formula  symmetry  case  theory  remark  result  expt.
monoclinic SrTeF6  #12  -  SevenNet-l3i5 (machine-learned potential)  doubtful  volume 23.4 Å³ per atom  -
monoclinic Ga3CuIn2O6  #12  -  PBEsol+DMFT  -  largest lasting moment of a d shell in the paramagnet 0.013 μB; largest instantaneous moment of a d shell 0.305 μB; mass enhancement of the quasiparticles 1.001  -
Mg2BN2Cl  C2/c  on the lattice of Mg2BN2Br  HSE06+BSE  -  refractive index at 589 nm with excitons 2.006  -
Na2SnZrSe4  P2/m  -  PET-OMAD-S (machine-learned potential)  -  formation energy -1.08 eV per atom  -
orthorhombic PtLa2Si2Ge  #25  -  r2SCAN+SOC  -  theoretical band gap 0.00 eV  -
Li2Ga2S3Se  C2  -  r2SCAN meta-GGA  -  mean distance from Ga to its 4 nearest neighbours 2.316 Å  -
orthorhombic HfZr2N3  #71  keeping the Zr2NbN3 lattice  DFT (PBEsol)  -  electron-phonon coupling constant λ 0.633; electrons' mean free path at 300 K 6.815 nm  -
Cd2Hg2SeS2Te  Pm  +1% uniaxial strain along [010]  Hartree-Fock  -  energy relative to the unstrained cell 0.567 meV/atom; uniaxial stress, positive in tension 0.568 GPa  -
cubic AlPtCoMn  #216  -  HSE06 hybrid DFT  -  theoretical band gap 0.00 eV  -
orthorhombic Zn6STe5  #21  -  Stillinger-Weber (force field)  -  volume 26.8 Å³ per atom  -
Ga5AlN6  Cmmm  -2% biaxial strain in the (001) plane  r2SCAN+D4  -  theoretical smallest direct gap 2.188 eV  -
trigonal Cu2ScBaGe2  #164  -  PET-OMat-S (machine-learned potential)  -  lowest optical phonon at the zone centre (negative if imaginary) 71.54 cm⁻¹  -
spinel MgSc2Se4  -  -  TM  doubtful: it includes the strain energy of another functional's geometry  formation energy -1.62 eV per atom  -
Sc4TiVNi6  C2/m  at 10 GPa  r2SCAN meta-GGA  -  volume 13.8 Å³ per atom  -
hexagonal SnTi4AgC2  #187  -  mBEEF  -  volume 14.3 Å³ per atom  -
orthorhombic barium azide  #70  -  r2SCAN meta-GGA  doubtful: two programs disagree under PBEsol  lattice constant c 12.47 Å  -
MnSi2  P6422  -  DFT (PBEsol)  -  lowest optical phonon at the zone centre (negative if imaginary) 105.2 cm⁻¹  -
ZrCu5  P6/mmm  -  DFT (PBEsol)  -  density of states within about 0.2 eV of the Fermi level 0.861 states/eV per atom; Drude plasma energy (mean over directions) 4.494 eV; Drude plasma energy (in the basal plane) 4.178 eV; Drude plasma energy (along c) 5.067 eV; resistivity times mean free path, ρλ (mean over directions) 8.660 10⁻¹⁶ Ω m²; resistivity times mean free path, ρλ (in the basal plane) 9.734 10⁻¹⁶ Ω m²  -
monoclinic HfO2  P21/c  +3% shear strain between [100] and [010]  HSE06 hybrid DFT  -  theoretical smallest direct gap 5.762 eV  unstrained HfO2 (monoclinic, P21/c): smallest direct gap 5.61 eV (powder, 300 K, diffuse reflectance)
SrCaO2  I41/amd  -  DFT (PBEsol)  -  formation energy -2.92 eV per atom  -
NbWRu6Si4  I4/mmm  -  r2SCAN meta-GGA  -  longitudinal speed of sound in a polycrystal 6.567 km/s; transverse speed of sound in a polycrystal 3.443 km/s; elastic Debye temperature 484.4 K  -
tetragonal Cu2Zr8InMg  #139  -  DFT (PBEsol)  -  lowest optical phonon at the zone centre (negative if imaginary) 74.45 cm⁻¹  -
orthorhombic lead(II) oxide  #44  biaxially strained by +1.6% in the (001) plane  PBEsol on HSE06 bands+SOC  -  electron mobility at 300 K (mean over directions) 56.84 cm²/(V s); electron mobility at 300 K (in the strained plane, on average) 61.90 cm²/(V s); electron mobility at 300 K (normal to the strained plane) 46.72 cm²/(V s)  unstrained PbO (P4/nmm): electron mobility 100 cm²/(V s) (300 K, Hall mobility, Hall effect)
MgZn3O4  P-4m2  +3% biaxial strain in the (001) plane, other dimensions held  TPSS  -  theoretical band gap 1.16 eV  MgZn3O4 (alloy, P63mc): band gap 3.83 eV (film, optical absorption)
rhombohedral NdCsO2  #166  at a pressure of 4 GPa  DFT (PBEsol)  -  magnetic moment 0.75 μB per atom  -
Ca2NI  P63/mmc  +1% biaxial strain in the (10-10) plane  B3LYP  -  theoretical band gap 3.87 eV  -
SnSi4  C2/m  -  r2SCAN meta-GGA  -  volume 22.7 Å³ per atom  -
monoclinic MoTa4Ti  #12  under uniaxial strain of +1.5% in the [100] direction  r2SCAN meta-GGA  -  lattice constant a 10.45 Å; lattice constant b 3.210 Å; lattice constant c 6.604 Å; density 13.73 g/cm³; mean distance to the nearest neighbour 2.776 Å; shortest distance from Mo to its first shell of neighbours 2.745 Å  -
HfZr3CN2  Imm2  on the lattice of HfNb3CN2  DFT (PBEsol)  -  density of states within about 0.2 eV of the Fermi level 0.607 states/eV per atom  -
α-Ti  P63/mmc  -1.2% biaxial strain in the (10-10) plane  LDA (VWN)  -  density of states within about 0.2 eV of the Fermi level 1.220 states/eV per atom; mean Fermi velocity 2.559 10⁵ m/s  -
rhombohedral Zn2Zr3La2  #160  -  DFT (PBEsol)  without LO-TO splitting  highest zone-center phonon 207 cm⁻¹  -
tetragonal SnCaTe2  #123  -  DFT (PBEsol)  doubtful: the gap is so narrow that the bands may be inverted  electron effective mass 0.08 electron masses  -